Simulation summary

In the lab, AgF (Fm-3m) shows a volume of 14.89 Å³/atom (diffraction). GGA-PBE predicts that B1 AgF has a volume of 16 Å³ per atom.
GGA-PBEsol gives Ge$_{2}$SiN$_{4}$ in Cc, monoclinic ([010], [001] shear strain component = +2.25%) (remark: doubtful) a reciprocal of the direction-averaged inverse hole effective mass of 1.363 m₀.